## PbSeS in P4/mbm
HSE results
calculated band gap: 0.38 eV

## PbBi₂Te₂Se₂ in P2/m
r2SCAN+rVV10 results
calculated band gap: 0.54 eV

## ordered MoSe₁.₅Te₀.₅ in P3m1
HSE results
calculated band gap: 1.10 eV
experiment: MoSe1.5Te0.5 (alloy, P63/mmc): optical gap 1.42 eV (1 layer, photoluminescence peak)

## ordered Hf₀.₅Zr₀.₅Mo₂O₈ in C2, biaxially strained by +1% in the (001) plane
GW (G0W0@r2SCAN) results
calculated band gap: 4.56 eV

## ordered CuIn₀.₅Al₀.₅SSe in P1, 6 GPa
SCAN0 results
calculated band gap: 2.95 eV

## Ga2CS in I-42d, on the lattice of Al2CS
r²SCAN results
calculated band gap: 1.98 eV

## BeAl₂P₂ in P6₃/mmc
r2SCAN+D3(BJ) results
calculated band gap: 0.00 eV

## Ta₇In in Cmmm
MGGAC results
calculated band gap: 0.00 eV